DFT results

IrSF (space group P3m1), nanosheet, 1 layer by HISS (remark: doubtful) -> ionisation energy 7.2 eV
AgAsO3 (space group C2/m), (110) face, 8.2 Å film by LDA -> ionisation energy 6.3 eV
Pt3TeS2Se3 (space group Cm), nanosheet, 3 layers by BEEF-vdW (remark: doubtful) -> ionisation energy 4.9 eV
monoclinic hafnium dioxide, (110) face, 7.2 Å film by r²SCAN -> ionisation energy 6.3 eV
Zr2TiS6 (space group C2/m), nanosheet, 2 layers by r2SCAN+D3(BJ) -> ionisation energy 6.6 eV
In3GaAs4 (space group P3m1), (11-20) face, 10.5 Å film by MVS -> ionisation energy 5.6 eV
AlAsSiS, In substituting for Al in a sheet, 1 in 12 by HSE (remark: doubtful) -> ionisation energy 6.3 eV
K2MgGeS4 (space group C2), (100) surface, 10.6 Å film by WC -> ionisation energy 5.4 eV
KLi2SbSe4 (space group I-42m), (100) face, 10.5 Å film by mBEEF -> ionisation energy 6.3 eV
2H-tungsten disulphide, nanosheet, 2 layers by r2SCAN+D3(BJ) -> ionisation energy 5.5 eV; vs observed: WS2 (R3m): ionisation energy 5.74 eV (film, 1 layer)
In4GaAs5 (space group I-4), (100) face, 14.2 Å film by PBEsol+D3 -> ionisation energy 4.6 eV
ZrPt2S2Se4 (space group Cm), nanosheet, 2 layers by LDA (remark: doubtful) -> ionisation energy 5.8 eV
orthorhombic BaCu2S2, (001) face, 10.2 Å film by r²SCAN -> ionisation energy 2.7 eV
MoSSe, P atom occupying a Se lattice site (PSe) in a sheet, 1 in 12 by r2SCAN+D3(BJ)-ATM -> ionisation energy 5.8 eV
CeCoGeH (space group P4/nmm), (101) face, 10.4 Å film by HSE -> ionisation energy 4.0 eV
ZrP2O6F2, H atom occupying a F lattice site (HF) in a sheet, 1 in 6 by GGA-PBEsol (remark: doubtful) -> ionisation energy 7.5 eV
InSnI3 (space group C2/m), (110) face, 8.6 Å film by GGA-PBEsol -> ionisation energy 5.4 eV
magnesium acetylide (space group P42/mnm), (110) face, 5.5 Å film by r2SCAN+rVV10 -> ionisation energy 6.6 eV
MgSnBi2 (space group I-42d), (110) face, 11.9 Å film by PBEsol+D3(BJ) -> ionisation energy 4.3 eV
Al4P3As (space group P3m1), (11-20) surface, 5.8 Å film by GGA-PBEsol -> ionisation energy 5.7 eV
Ra2CaWO6 (space group Fm-3m), (110) face, 6.0 Å film by GGA-PBEsol -> ionisation energy 5.0 eV
Ba2HfSe4 (space group I4/mmm), (100) face, 5.1 Å film by HSE -> ionisation energy 5.2 eV
HgZn3STe3 (space group P3m1), (11-20) face, 4.2 Å film by HSE12s -> ionisation energy 6.2 eV
Ba2MgAsSb, (100) thin film, about 10 Å thick (on the ordered crystal's own axes), with Ca for the outermost Ba by vdW-DF3-opt2 -> ionisation energy 4.0 eV
SrS3 (space group Aea2), (010) surface, 12.1 Å film by v2-sregTM -> ionisation energy 5.0 eV
RbHg2InTe4 (space group I222), (010) face, 8.8 Å film by HSE -> ionisation energy 6.0 eV
Ga2PAs, (010) thin film, about 14 Å thick ({11-20} on the underlying hexagonal axes), with Sb for the outermost As by OFR2 -> ionisation energy 4.8 eV
InAl3P3As (space group Cm), (010) face, 9.9 Å film by mTASK -> ionisation energy 5.8 eV
CaPS3, C atom occupying a P lattice site (CP) in a sheet, 1 in 6 by r²SCAN (remark: doubtful: the cell's symmetry or starting geometry may have kept it from a lower structure) -> ionisation energy 7.0 eV
magnesium silicide (space group Fm-3m), (311) face, 11.4 Å film by HSE -> ionisation energy 3.8 eV
HgSnS (space group P3m1), (11-20) face, 5.9 Å film by HSE12 -> ionisation energy 5.1 eV
AgH3NBr (space group P21/m), (010) face, 8.9 Å film by vdW-DF2 -> ionisation energy 5.7 eV